Simulation summary

compound & symmetry & system & theory & remark & result & lab value \\
\hline
L12 Fe$_{3}$Ga & Pm$\bar{3}$m, no. 221 & $\mathrm{Hg_{Ga}}$, with 25% mercury & PBEsol+DMFT & - & largest lasting moment of a d shell in the paramagnet 1.895 μB; largest instantaneous moment of a d shell 2.386 μB & - \\
Y$_{4}$CuIn intermetallic & P2$_{1}$/m, no. 11 & (100) face, slab thickness = 10.4 Å & r²SCAN & - & density of states within about 0.2 eV of the Fermi level 1.129 states/eV per atom & - \\
La$_{2}$Y$_{4}$Sn$_{3}$N$_{2}$ (lanthanum yttrium tin nitride) & I$\bar{4}$m2, no. 119 & - & r²SCAN & - & volume 27 Å³ per atom & - \\
Rb$_{2}$PdH$_{4}$ (rubidium palladium hydride) & P4$_{2}$/mnm, no. 136 & (100) face, slab thickness = 5.8 Å & HSE & - & ionization potential 5.1 eV & - \\
Pt$_{2}$AgS$_{4}$ (platinum silver sulfide) & I4$_{1}$/amd, no. 141 & - & GGA-PBEsol & - & density of states within about 0.4 eV of the Fermi level 0.512 states/eV per atom & - \\
Nb$_{2}$Se (niobium selenide) & P4/nmm, no. 129 & - & r²SCAN+D3(BJ) & - & lattice constant a 3.383 Å; lattice constant c 9.816 Å; density 7.827 g/cm³; mean distance to the nearest neighbour 2.710 Å; mean distance from Se to its 5 nearest neighbours 2.688 Å & - \\
Ta$_{3}$Nb$_{4}$C$_{2}$N$_{5}$ & P3m1, no. 156 & - & PET-OMat-S (machine-learned potential) & - & energy of formation -0.9 eV per atom & - \\
delta-lithium aluminum oxide (110) surface & - & slab thickness = 6.9 Å & SCAN+rVV10 & - & electron affinity 1.9 eV & - \\
RuPtNiAl$_{3}$ intermetallic & P4mm, no. 99 & - & PET-OMat-S (machine-learned potential) & without LO-TO splitting & top optical phonon 398 cm⁻¹ & - \\
Cu$_{2}$HgSiSTe$_{3}$ & Cm, no. 8 & $\mathrm{Sb_{Te}}$ (site 1 of 2), site fraction 1/12 & HSE & - & theoretical widest gap near the Fermi level 0.466 eV; theoretical gap between filled and empty levels 0.000 eV & - \\
VTaO$_{4}$ (vanadium tantalum oxide) & P2/c, no. 13 & neutral $\mathrm{O_{i}}$, 24-atom supercell, elemental reference states & HSE & doubtful: it includes the strain energy of another functional's geometry & defect formation energy 2.5 eV & - \\
La3Cu2Sn2 & Immm & (100) surface, 6.6 Å film & GGA-PBEsol & doubtful & spin polarisation near the Fermi level 7.13 % & - \\
YRuO$_{3}$ (yttrium ruthenium oxide) & Pnma, no. 62 & (001) face, slab thickness = 5.1 Å & GGA-PBEsol & - & work function 5.0 eV & - \\
LaPtAuSi$_{2}$ (lanthanum platinum gold silicide) & - & film with its surfaces parallel to the (100) planes, ca. 11 Å thick, in the ordered crystal's own setting, outermost Au sites occupied by Pd & r²SCAN & - & work function 3.9 eV & - \\
InGaCl6 & - & sheet & BLYP+D3 & - & ionization potential 7.7 eV & - \\
CoPd$_{2}$Ni intermetallic & R3m, no. 160 & - & r²SCAN & - & volume 13 Å³ per atom & - \\
CoCr$_{2}$Te$_{4}$ (cobalt chromium telluride) & - & film with its surfaces parallel to the (001) planes, around 12 Å in thickness, indices relative to the ordered structure's axes & GGA-PBEsol & - & theoretical band gap 0.0 eV & - \\
Ti$_{5}$TaAl$_{6}$ intermetallic & Cmmm, no. 65 & neutral $\mathrm{V_{Ti}}$ (next to 8 Al, 1 Ta and 3 Ti), 36-atom supercell, elemental reference states & HSE & doubtful: it includes the strain energy of another functional's geometry & defect formation energy 2.4 eV & - \\
cotunnite-type calcium hydride & Pnma, no. 62 & - & HSE & - & volume 12 Å³ per atom & volume = 12.25 Å³/atom (150 K, diffraction) \\
Sr$_{2}$Sb$_{2}$Te & - & film with its surfaces parallel to the (101) planes, around 12 Å in thickness, indices relative to the ordered structure's axes & vdW-DF3-opt1 & doubtful & work function 2.8 eV & - \\
Li3Tl2Br5 & C2/m & (010) surface, 8.3 Å film & HSE & - & mean distance to the nearest neighbour 2.620 Å; distance between the film's outermost nuclei 7.234 Å; shortest distance between two atoms 2.410 Å & - \\
ZrMo2SiC4 & P3m1 & (11-20) surface, 6.8 Å film & r²SCAN & - & surface energy 2.1 J/m² & - \\
Sc5In2Al & I4/mmm & - & MACE-MPA-0 (machine-learned potential) & doubtful: it relaxed to a cell whose proportions differ from the given one's by over 8%; without LO-TO splitting & top optical phonon 216 cm⁻¹ & - \\
PdFeOTe & P4/nmm, no. 129 & - & CHGNet 0.3.0 (machine-learned potential) & doubtful: it relaxed to a cell whose proportions differ from the given one's by over 8% & elastic constant C44 7.91 GPa; Poisson's ratio (Hill average) 0.401 & - \\
VTe$_{4}$ (vanadium telluride) & P4/nbm, no. 125 & - & r²SCAN & - & net moment 0.2 μB per atom & - \\
CaO & P63/mmc & (11-20) surface, 9.9 Å film & r²SCAN & - & surface energy 0.9 J/m² & CaO (Fm-3m): mean surface energy = 1.3 J/m² \\
Cu$_{8}$TiPt$_{2}$ intermetallic & Cm, no. 8 & - & GGA-PBEsol & - & energy of formation -0.1 eV per atom & - \\
ordered GaSe$_{0.75}$S$_{0.25}$ & C2/m, no. 12 & $\mathrm{Bi_{S}}$, site fraction 1/4 & HSE06+D3(BJ) & - & theoretical gap between filled and empty levels 0.000 eV & - \\
Cs$_{2}$Rb$_{2}$HgBi$_{2}$ intermetallic & R$\bar{3}$m, no. 166 & (11$\bar{2}$0) face, slab thickness = 12.7 Å & DFT-LDA & doubtful: it includes the strain energy of another functional's geometry & surface energy 0.2 J/m² & - \\
W2SiN & P2 & - & r²SCAN-L & - & volume 13 Å³ per atom & - \\
MoNi2 & Cmcm & (001) surface, 6.2 Å film & MS1 & doubtful: it includes the strain energy of another functional's geometry & surface energy 2.5 J/m² & - \\
MgAg$_{2}$Cu intermetallic & - & film with its surfaces parallel to the (110) planes, thickness ≈ 11 Å, Cd substituted for the outermost Ag & HSE & - & density of states within about 0.2 eV of the Fermi level 0.305 states/eV per atom & - \\